At the rSCAN level, hexagonal close-packed Ru (under biaxial strain of +2.25% in the (0001) plane, other dimensions fixed) shows a calculated band gap of 0.00 eV. In the lab, unstrained Ru (P63/mmc) shows a band gap of 0 eV (a metal, no gap).
According to HSE06@PBE, orthorhombic TaLaN2O (Fmmm) has a calculated band gap of 1.84 eV. Experiment gives TaLaN2O (perovskite) an optical gap of 2.0 eV (powder, from absorption onset wavelength, diffuse reflectance).
According to PBE+D3(BJ), hexagonal AlInO3 (P63/mmc) has a calculated band gap of 2.39 eV.
At the PBE0 level, trigonal ScBN2 (P3m1) (at a pressure of 5 GPa) shows a calculated band gap of 3.97 eV.
At the HSE06@PBE level, AgAlTe2 (I-42d) shows a calculated band gap of 1.86 eV. Experimentally, AgAlTe2 (I-42d) has a band gap of 2.35 eV.
According to GW (G₀W₀@PBE), rock-salt TlCl (Fm-3m) has a calculated band gap of 3.65 eV. When TlCl (CsCl structure, Pm-3m) is measured, the band gap is 3.25 eV (4.2 K, indirect, X6+ to R6-).
According to HSEsol, tetragonal AlRuLa2O6 (P4/mmm) has a calculated band gap of 0.00 eV.
According to HSEsol, TaAs2 (C2/m) (+1.6% biaxial strain in the (010) plane) has a calculated band gap of 0.00 eV.
According to GW (G₀W₀@PBE), monoclinic ZrSi2O6 (C2) has a calculated band gap of 7.40 eV.
At the DFT (r2SCAN) level, monoclinic InB5P6 (Cm) shows a calculated band gap of 0.00 eV.
According to MS2, trigonal Pb2SnSi3Ge6 (P31m) (under biaxial strain of -2.4% in the (0001) plane, other dimensions fixed) has a calculated band gap of 0.00 eV.
At the DFT-PBEsol level, monoclinic Ni6PtIrSi8 (Pm) ((001) plane strained biaxially by -1.2%) shows a calculated band gap of 0.00 eV.
According to HSE06@PBE, A-type Y2O3 (under biaxial strain of +2% in the (10-10) plane, other dimensions fixed) has a calculated band gap of 5.87 eV. As measured, unstrained Y2O3 (Ia-3) has a band gap of 5.7 eV.
According to AM05, monoclinic AlGa2Sc3N6 (Cm) (under biaxial strain of +1.6% in the (100) plane, other dimensions fixed) has a calculated band gap of 2.23 eV.
According to DFT (LDA), Ni2AuSn (P4/mmm) (+3.6% biaxial strain in the (001) plane, other dimensions held) has a calculated band gap of 0.00 eV.
At the DFT (LDA) level, monoclinic ordered Sc0.8Ga0.2N (C2/m) shows a calculated band gap of 0.36 eV.
At the DFT-PBEsol level, trigonal In2GaB3Sb6 (P3m1) shows a calculated band gap of 0.00 eV.
At the DFT-PBE level, a free-standing 2D crystal of PtS2 shows a calculated band gap of 1.76 eV.
At the GW (G₀W₀@PBE) level, trigonal TiO2 (P3221) shows a calculated band gap of 5.61 eV. Experimentally, TiO2 (phase not stated) has a band gap of 3.3 eV.
According to DFT (LDA), orthorhombic PdPtCo2 (Pmmm) ((001) plane strained biaxially by -1.5%) has a calculated band gap of 0.00 eV.
According to DFT (r2SCAN), orthorhombic Ta3N5 (Imm2) ((001) plane strained biaxially by -3%) has a calculated band gap of 1.41 eV.
At the hybrid DFT (HSE06) level, a sheet of PbTaVS6 shows a calculated band gap of 1.05 eV.
According to HSE06@PBE, tetragonal ordered Hf0.5Zr0.5O2 (P-4m2) ((001) plane strained biaxially by +2.4%) has a calculated band gap of 5.80 eV.
At the DFT (LDA) level, orthorhombic ZnHgCdS3 (Imm2) (+6.75% [001]/[100] shear strain) shows a calculated band gap of 0.52 eV.